Computed values

According to PBEsol, Hg1 Se4 Te1 Zn4 (space group R3m) has an atomic volume of 25 Å³ per atom. When C2H6Cd (P21/c) at ambient pressure is measured, the volume is 11.16 Å³/atom (150 K, diffraction). According to r²SCAN+D3(BJ)-ATM, C2H6Cd (space group P2_1/c) (0.5 GPa) has an atomic volume of 10 Å³ per atom. At the Stillinger-Weber (force field) level, Cd3HgSe4 (space group R3m) shows an atomic volume of 28 Å³ per atom. According to r²SCAN, Be1 Mg3 N2 O1 (space group P4/mmm) has an atomic volume of 10 Å³ per atom. At the r²SCAN level, Ag1 Co3 Pd2 Sb6 (space group R-3) shows an atomic volume of 19 Å³ per atom. At the HSE06 level, N3 Sc1 Sn2 (space group P-3m1) shows an atomic volume of 13 Å³ per atom. At the vdW-DF level, Hf1 O6 Sn1 Zn2 (space group R3) shows an atomic volume of 12 Å³ per atom. At the PBEsol level, Ni4 Re1 (space group I4/m) shows an atomic volume of 11 Å³ per atom. At the r²SCAN level, In4GaAsSb4 (space group Imm2) (+1.6% biaxial strain in the (001) plane) shows an atomic volume of 33 Å³ per atom. According to r²SCAN, Pt2 Ru1 Si5 Ti1 (space group P3m1) (uniaxially strained by -1.5% along [0001]) has an atomic volume of 16 Å³ per atom. In experiments on unstrained RbF (Fm-3m), the volume is 22.43 Å³/atom (diffraction). At the PET-OMat-S+D3(BJ) (machine-learned potential) level, rock-salt RbF (uniaxially strained by +1% along [110]) shows an atomic volume of 23 Å³ per atom. According to r²SCAN, OsPt4Ni3 (space group I4/mmm) has an atomic volume of 14 Å³ per atom.